First-principles data

Q: What does DFT (LDA) give for HfGeO4 [I41/amd]?
A: The atomic volume is 11.4 A^3/atom.
In the lab, HfGeO4 (I41/a) shows a volume of 10.34 Å³/atom (diffraction).

Task: estimate the rev-vdW-DF2 result for Ti₂Mo₂Se₇Te [Pm, No. 6].
Answer: atomic volume 21.4 A^3/atom